First-principles data

Crystal  Symmetry  Theory  E$_f$ [eV per atom]  experiment
BAsO4  P-43n  DFT-r2SCAN  -1.8  -
C15 MgZn$_2$  Fd$\bar{3}$m  DFT-r2SCAN  -0.2  MgZn2 (MgZn2 type (C14), P63/mmc): formation enthalpy = -32.7 kJ/mol, or -0.113 eV/atom (298 K)
ScAlO$_3$  R3c  DFT-r2SCAN  -3.5  -
Li$_2$MgPb  F$\bar{4}$3m  DFT-r2SCAN  -0.3  -
Mg$_3$Pt  P6$_3$/mmc  DFT-r2SCAN  -0.6  Mg3Pt (P63cm): formation enthalpy = -215.6 kJ/mol, or -0.5586 eV/atom (powder, 298 K, solution calorimetry)
Na$_4$CaBi$_2$  R$\bar{3}$m  r2SCAN+rVV10  -0.6  -
RbCu$_3$Cl$_4$  I222  r2SCAN+rVV10  -1.0  -
Sr$_2$(BH$_4$)I$_3$  P3m1  DFT-r2SCAN  -1.1  -
HgAl2S4  I-4  r2SCAN+rVV10  -1.0  -
CuI7  P1  r2SCAN+rVV10  0.0  -
Cs2Pt3Te4  Fmmm  r2SCAN+rVV10  -0.7  -
Fe3GaH  Pm-3m  DFT-PBE  -0.1  -
CoSiP3  P21  DFT-r2SCAN  -0.3  -
Sr2LaAlO5  Ima2  DFT-r2SCAN  -3.3  -
RbMo2SbO8  Pcca, #54  r2SCAN+rVV10  -2.0  -
Te$_7$O$_{12}$F$_4$  C2  r2SCAN+rVV10  -1.4  -
Ba$_3$Ga$_2$TiO$_8$  Pc  DFT-r2SCAN  -2.8  -
BaZr(AsO4)2  C2/m  r2SCAN+rVV10  -2.4  -
In$_2$S$_3$  P$\bar{3}$m1  optB86b-vdW  -0.6  In2S3 (I41/amd): formation enthalpy = -355.6 kJ/mol (298 K)
RhReAs$_2$Te$_2$  P2$_1$  r2SCAN+rVV10  -0.3  -
CaCd3O4  Pm-3m  r2SCAN+rVV10  -1.8  -
CaPtGe  P$\bar{6}$m2  DFT-PBEsol  -0.9  -
Tl$_2$Sn$_2$Te$_3$  C2/m  r2SCAN+rVV10  -0.3  -
Ca$_4$Bi$_3$Sb  Pm$\bar{3}$m  DFT-r2SCAN  -0.7  -
Li$_2$B$_2$O$_5$  P2$_1$2$_1$2  r2SCAN+rVV10  -2.1  -
KZnAs  P6$_3$/mmc  DFT-r2SCAN  -0.6  -
Ca$_4$Cu$_3$IrN$_4$  Cmmm  DFT-PBEsol  -0.6  -
Hg$_3$Ge$_2$O$_5$  C2  DFT-r2SCAN  -1.1  -
CsNi$_3$HgSe$_2$  R$\bar{3}$m  DFT-r2SCAN  -0.4  -
NaBaNiSn  Cmcm  DFT-r2SCAN  -0.3  -
Rb4MgP2  R-3m  r2SCAN+rVV10  -0.4  -
TlNbS$_2$  P6$_3$/mmc  DFT-r2SCAN  -1.0  -